First-principles data

compound	symmetry	system	method	volume [Å³/atom]	measured
Zn2InTaO6	R3	-	r2SCAN	11	-
Ta2W3Au2	I4/mmm	-	PBEsol	16	-
CaPtCu4	P-6m2	-	r2SCAN	15	-
TaTeS	R-3m	spin polarisation off	optB86b-vdW	23	-
NaTcO4	Cmcm	-	r2SCAN	16	-
Ti4WGe5Sb5	Fmmm	-	r2SCAN	20	-
Rb6Sn2O3Br4	P-3m1	-	r²SCAN+rVV10	29	-
NbIrSi	F-43m	-	r2SCAN	17	NbIrSi (Pnma): volume = 14.76 Å³/atom (diffraction)
Sc2Ti2O7	C2/m	-	r2SCAN	13	-
Ag4TeO5	C2/c	-	r2SCAN	14	-
Ti2NbAl3	Cmmm	-	r2SCAN	16	-
Sr3La4O3	I4/mmm	-	r²SCAN+rVV10	25	-
NaZn2Ta2F15	R-3c	-	r2SCAN	15	-
NaLuPt6Ag2B2	Amm2	-	r2SCAN	16	-
ZnGeN2	P-4m2	-	r²SCANh	11	ZnGeN2 (Pna21): volume = 11.40 Å³/atom (diffraction)
Mn7Si12	I4_122	-	r2SCAN	12	-
LiB20N20	P-1	-	r²SCAN+D4	9	-
CdS	C2/m	-	r²SCAN+rVV10	27	CdS (F-43m): volume = 24.81 Å³/atom (diffraction)
Na3SeF	Pm-3m	-	HSE06	18	-
Ca2Ta(PO4)3	Fddd	-	r2SCAN	11	-
Ta3Pd6Hg2	Immm	-	r²SCAN+rVV10	17	-
Zn4PSe2I	I-42m	-	r2SCAN	24	-
TlNbO4	P2/c	-	HSE06	13	-
Sc2HfN3	Immm	-	r2SCAN	11	-